Q: What does r2SCAN meta-GGA give for RuNb5 (Cmmm, no. 65)?
A: The unit-cell edge length a is 4.612 angstrom, the length of lattice vector b is 13.78 angstrom, the lattice constant c is 3.230 angstrom, the mass per unit volume is 9.150 g/cc, the average nearest-neighbor distance ⟨dNN⟩ is 2.775 angstrom and the minimum distance from Nb to its nearest neighbors is 2.758 angstrom.

Task: estimate the r2SCAN meta-GGA result for Zr4InBi (Cmmm) (+3% biaxial strain in the (100) plane).
Answer: unit-cell edge length a 5.186 angstrom, length of lattice vector b 10.15 angstrom, lattice constant c 5.451 angstrom, mass per unit volume 7.973 g/cc, average nearest-neighbor distance ⟨dNN⟩ 3.081 angstrom and minimum distance from Zr to its nearest neighbors 3.077 angstrom

Q: What does RPA@r²SCAN give for PtMoHf2 (P4/mmm, no. 123)?
A: The formation energy from the elements is -0.64 eV per atom.

Task: estimate the SevenNet-l3i5 (machine-learned potential) result for Sn2Ge2Si3 (R3m, no. 160) (remark: without LO-TO splitting).
Answer: maximum zone-center phonon frequency (no LO-TO splitting) 408 1/cm

Task: estimate the DFT (PBEsol) result for HfMnIrGe (F-43m).
Answer: formation energy from the elements -0.45 eV per atom

Task: estimate the r2SCAN meta-GGA result for Al2B2N3As (Imm2, no. 44).
Answer: CBM effective mass 0.50 m_e

Task: estimate the EAM (force field) result for Ti2Ag (Cmcm) (remark: doubtful: it relaxed to a cell whose proportions differ from the given one's by over 8%).
Answer: V/N 17.9 Å3/atom

Task: estimate the HSE06 hybrid DFT result for AgRbSiCl6 (P312, no. 149).
Answer: V/N 30.2 Å3/atom

Task: estimate the DFT (PBEsol) result for CoBaSeSO8 (Cm, no. 8) (spins parallel).
Answer: maximum site-projected spin moment 2.564 μ_B

Task: estimate the DFT-LDA result for SiSn (P-3m1, no. 164) (-1% uniaxial strain along [11-20]) (remark: doubtful: the gap is so narrow that the bands may be crossed or inverted).
Answer: calculated band gap 0.11 eV

Q: What does rVV10 give for Co2MnGe (Fm-3m, no. 225) (+2% biaxial strain in the (111) plane, other dimensions held)?
A: The average DOS within approximately ±0.2 eV of the Fermi level is 0.335 states/eV per atom, the mean magnitude of the group velocity on the Fermi surface is 4.883 10⁵ m/s, the spin polarisation near the Fermi level is 98.34 % and the maximum site-projected spin moment is 2.988 μ_B.
As measured, unstrained Co2MnGe (Fm-3m) has an ordered moment of 3.25 μB (for Mn, XMCD).

Task: estimate the DD-r²SCANH result for C7H5IO2 (P21).
Answer: calculated band gap 4.27 eV

Task: estimate the EAM (force field) result for CuCo3 (Pmmn, no. 59) (remark: without LO-TO splitting).
Answer: maximum zone-center phonon frequency (no LO-TO splitting) 310 1/cm

Task: estimate the r2SCAN meta-GGA result for ZnPd3Lu2Si4 (P-4m2, no. 115).
Answer: lowest Γ-point phonon frequency excluding acoustic modes (imaginary reported as negative) 67.53 1/cm

Q: What does DFT (PBEsol) give for SnInAu6 (Cmmm, no. 65)?
A: The incompressibility is 126 GPa.

Q: What does TM give for Al12MoNb2 (Cm, no. 8) (remark: doubtful: it includes the strain energy of another functional's geometry)?
A: The formation energy from the elements is -0.19 eV per atom.